formula  symmetry  case  method  remark  result  observed
MnCoO4  Imma  Cr_Mn center, 1 in 4  DFT-r2SCAN  doubtful: the average over energy may be far from the value at the Fermi level itself, and can even change the other way  density of states within about 0.4 eV of the Fermi level 0.280 states/eV per atom; spin polarisation near the Fermi level -32.71 %  -
MnCo2Ge  Fm-3m  -  PBEsol+SOC  -  density of states within about 0.4 eV of the Fermi level 0.412 states/eV per atom; largest spin moment on one atom 3.012 μB; largest orbital moment on one atom, in size 0.028 μB  ordered moment 3.25 μB (for Mn, XMCD)
RuIr3  P-6m2  Pt substituting for Ir (next to 12 Ir), 1 in 27  DFT-r2SCAN  -  density of states within about 0.4 eV of the Fermi level 1.002 states/eV per atom  -
Mg2Pt5Sb  Pbam  Sn_Sb center, 1 in 4  DFT-r2SCAN  -  density of states within about 0.4 eV of the Fermi level 0.312 states/eV per atom  -
LaAu3In4  P4/mmm  V_In× center, 32-atom cell  DFT-PBEsol  -  density of states within about 0.4 eV of the Fermi level 0.464 states/eV per atom  -
Sn7Ge6Si3  P3m1  neutral Sn vacancy (site 7 of 7), 48-atom cell  DFT-HSE06  -  density of states within about 0.4 eV of the Fermi level 0.136 states/eV per atom  -
delafossite PdCoO2  R-3m  Fe substituting for Pd, 1 in 7  DFT-r2SCAN  doubtful: the run may have ended in a false, metastable or unconverged electronic or spin state  density of states within about 0.4 eV of the Fermi level 0.201 states/eV per atom; spin polarisation near the Fermi level -12.80 %; net spin moment of the cell 3.585 μB; largest spin moment on one atom 3.398 μB  -
Ta4VMo  I4/mmm  -  DFT-HSE06  -  density of states within about 0.4 eV of the Fermi level 0.972 states/eV per atom; shear modulus (Hill average) 39.00 GPa; Young's modulus (Hill average) 110.3 GPa; energy of mixing from Ta2Mo and Ta2V in the P4/mmm structure 4.192 meV/atom; Poisson's ratio (Hill average) 0.414; longitudinal speed of sound in a polycrystal 4.300 km/s  -
Hf4Ti3CN6  R3m  Mo_Hf center (site 4 of 4), 25% Mo  TPSS  -  density of states within about 0.4 eV of the Fermi level 0.413 states/eV per atom  -
CoRuCu10  Cm  -  DFT-r2SCAN  -  density of states within about 0.4 eV of the Fermi level 0.522 states/eV per atom; spin polarisation near the Fermi level -19.65 %; shear modulus (Hill average) 52.98 GPa; Young's modulus (Hill average) 144.0 GPa; largest spin moment on one atom 1.921 μB; energy of mixing from CoCu5 and RuCu5 in the Amm2 structure 5.599 meV/atom  -
Ti6CN  P-31c  N_C× center, 48-atom cell  DFT-PBEsol  doubtful: the average over energy may be far from the value at the Fermi level itself, and can even change the other way  density of states within about 0.4 eV of the Fermi level 0.924 states/eV per atom  -
Ba5La3S8  R-3m  Se_S center (next to 4 Ba and 2 La), 1 in 16  DFT-r2SCAN  -  density of states within about 0.4 eV of the Fermi level 0.349 states/eV per atom  -
Sc4AsS4  I4/m  Ge_As center, 1 in 4  DFT (LDA)  -  density of states within about 0.4 eV of the Fermi level 0.329 states/eV per atom  -
LiO8  P-1  K_Li center, 1 in 4  r2SCAN+D3(BJ)  doubtful: the average over energy may be far from the value at the Fermi level itself, and can even change the other way  density of states within about 0.4 eV of the Fermi level 0.287 states/eV per atom  -
tau-manganese aluminum  P4/mmm  Nb_Al center, 25% Nb  DFT-HSE06  -  density of states within about 0.4 eV of the Fermi level 0.337 states/eV per atom; spin polarisation near the Fermi level -0.01 %; net spin moment of the cell 12.7 μB; largest spin moment on one atom 3.882 μB  -
Y2Co2Ga  C2/c  -  vdW-DF-cx  -  density of states within about 0.4 eV of the Fermi level 0.869 states/eV per atom; spin polarisation near the Fermi level -7.18 %; largest spin moment on one atom 0.305 μB  -